DFT results

Ag₂BC₂ (No. 139); MS-B86bl; V/N: 13.1 A^3/atom
cubic RbMgCl₃; DFT (LDA); V/N: 23.3 A^3/atom; vs measured: RbMgCl3 (P63/mmc): volume = 25.54 Å³/atom (diffraction)